According to revPBE+D3(BJ), α-BeBr2 has a theoretical bandgap energy of 5.6 eV.
When unstrained KTaO3 (Pm-3m) is measured, the smallest direct gap is 4.35 eV (single crystal, spectroscopic ellipsometry). According to HSE06, KTaO3 (potassium tantalum oxide) in Pm-3m (-3.6% biaxial strain in the (001) plane, other dimensions held) has a theoretical minimum vertical band gap of 3.726 eV.
At the GGA-PBEsol level, NbSiC2 in R3m shows a density of states N(E) averaged over approximately EF ± 0.2 eV of 0.462 states/eV per atom and an avg. Fermi velocity vF of 3.360 10⁵ m/s.
According to HSEsol, Pb5CdTe6 (lead cadmium telluride) in C2/m has a theoretical bandgap energy of 1.0 eV.
At the PET-MAD-S 1.6 (machine-learned potential) level, ZrTiTa4Si12 in P2 shows an enthalpy of formation of -0.5 eV/atom.
At the GFN1-xTB (tight binding) level, a 2D sheet of WMoS4 (tungsten molybdenum sulfide) (+1.5% biaxial strain in its plane) shows a theoretical bandgap energy of 1.4 eV.
According to r²SCAN, a 2D sheet of Hf2TiSe6 (hafnium titanium selenide) has an E_vac − E_VBM of 5.7 eV.
At the PET-MAD-S 1.6 (machine-learned potential) level, PbGe (lead germanide) in P63mc shows an enthalpy of formation of 0.2 eV/atom.
According to LDA, Pb3Si4Ge7 in Cm (on the lattice of Sn3Si4Ge7) has a density of states N(E) averaged over approximately EF ± 0.4 eV of 0.115 states/eV per atom.
When CrMnO4 (Cmcm) is measured, the volume is 12.84 Å³/atom (298 K, diffraction). According to GGA-PBEsol, CrMnO4 (chromium manganese oxide) in P21/m has a cell volume per atom of 10 Å^3/atom.
At the HSE06 level, Bi2FeAlO6 in R3 shows a maximum local spin moment of 4.196 μ_B.
At the GGA-PBEsol level, Al in Fm-3m shows a density of states N(E) averaged over approximately EF ± 0.2 eV of 0.381 states/eV per atom and an avg. Fermi velocity vF of 14.88 10⁵ m/s.
At the r2SCAN+D3(BJ) level, CdSn3O4 in Pmm2 (at 3 GPa) shows a longest Cd bond length in the first coordination shell of 2.329 angstrom and a dilatation ΔV/V of -5.835 %.
According to GGA-PBEsol, Nb4CN3 in Pm-3m has an enthalpy of formation of -1.1 eV/atom.
At the PET-OMAD-S (machine-learned potential) level, PbBe2Ge2 (lead beryllium germanide) in P4/nmm (+3% uniaxial strain along [100]) shows a cell volume per atom of 17 Å^3/atom.
According to r²SCAN, the Mg-La-In compound MgLa6In in P4/mmm has a cell volume per atom of 33 Å^3/atom.
According to GGA-PBEsol, IrAuRuAl in Pmmm (at 9 GPa) has a density of states N(E) averaged over approximately EF ± 0.2 eV of 0.763 states/eV per atom and an avg. Fermi velocity vF of 4.149 10⁵ m/s.
According to GGA-PBEsol, Ru4Rh2CoCuAl8 in Cmmm has a cell volume per atom of 13 Å^3/atom.
At the PET-MAD-S 1.6 (machine-learned potential) level, SnSi7 (tin silicide) in P-43m shows a hardness (Vickers, empirical estimate) of 7.086 GPa, a longitudinal acoustic velocity (polycrystalline average) of 6.861 km/s, a polycrystalline transverse sound velocity of 3.954 km/s and a ΘD (elastic) of 467.9 K.
According to r²SCAN, Mg2Cd2Se3Te in P3m1 has a cell volume per atom of 29 Å^3/atom.
At the r²SCAN level, W2Mo2SeTe7 in Pm (+2% biaxial strain in the (001) plane) shows a density of states N(E) averaged over approximately EF ± 0.4 eV of 0.301 states/eV per atom.
At the MACE-MPA-0 (machine-learned potential) level, Mg3ZnSi2O8 in R-3m shows a lowest ω_opt(Γ) (< 0 if imaginary) of 119.0 cm-1.
At the PET-OMat-S (machine-learned potential) level, ScAgV2O6 (scandium silver vanadium oxide) in I-42m shows a cell volume per atom of 11 Å^3/atom.
At the GGA-PBE level, InAl4P5 in R3m (-1% uniaxial strain along [0001]) shows a hole eff. mass (directional harmonic avg.) of 0.374 m_e, a strain-induced change in total energy of 0.953 meV per atom and a uniaxial stress (tension positive) of -1.376 GPa.